DFT results

monoclinic Ba2LaNbO6 (No. 12), neutral missing lanthanum atom (v(La)), 40-atom supercell / r2SCAN / net spin moment of the cell 3 μB / largest spin moment on one atom 0.598 μB
rhombohedral YCl (No. 166), isolated sheet, 2 monolayers / rev-vdW-DF2 / cleavage energy 0.23 J/m²
orthorhombic Ni2Si / PBE / density of states within about 0.4 eV of the Fermi level 0.421 states/eV per atom
tetragonal CoNi4Al5 (No. 83), (110) surface, thickness t = 4.6 Å / PBE / work function 4.36 eV
GaP, neutral gallium-on-phosphorus antisite defect (Ga(P)), P-rich case, periodic cell with 32 atoms / r2SCAN / formation energy 4.07 eV
trigonal HfZr3CN3 (No. 156), boron-on-carbon substitution (B(C)), 1 out of 4 / r2SCAN / density of states within about 0.4 eV of the Fermi level 0.258 states/eV per atom
orthorhombic In2NCl (No. 31), isolated sheet, 2 monolayers / LDA / ionization potential 6.07 eV
Al / MS2 / volume 16.2 Å³ per atom [observed: volume 16.41 Å³/atom (diffraction)]
ZrSiC2 (P63mc), (10-10) surface, 8.8 Å film / HSE06@PBE / theoretical band gap 1.26 eV
Rb2CaCdCl6 (P4/mmm) / RPBE / mean electron effective mass 0.45 electron masses
H-phase Ti2AlC, manganese-on-titanium substitution (Mn(Ti)), 1 out of 16 / PBEsol / substitution energy 1.37 eV
B1 LiH, (110) surface, thickness t = 7.0 Å / PBEsol / theoretical smallest direct gap 2.695 eV
tetragonal CoNi2Cu2 (No. 139), (110) surface, thickness t = 7.0 Å / EAM (force field) / surface energy 1.76 J/m²
monoclinic InGa3AsPSb2 (No. 8), (010) surface, thickness t = 6.3 Å / LDA / electron affinity 4.81 eV
orthorhombic VTaO4 (No. 65), (010) surface, thickness t = 6.7 Å / PET-OMat-S (machine-learned potential) / surface energy 0.47 J/m²
InAlZnO4 (R3m) / PBE / lattice constant a 3.290 Å / lattice constant c 25.92 Å / density 5.561 g/cm³ / mean distance to the nearest neighbour 1.968 Å / mean distance from Al to its 5 nearest neighbours 1.899 Å